moganite (SiO2), biaxially strained by +0.8% in the (010) plane / r2SCAN / theoretical minimum vertical band gap 6.707 eV; vs expt.: unstrained SiO2 (P42/mnm): optical gap = 8.75 eV (single crystal, 290 K, optical absorption threshold)
Mg5CdS6 [No. 156] / HSEsol / theoretical minimum vertical band gap 3.323 eV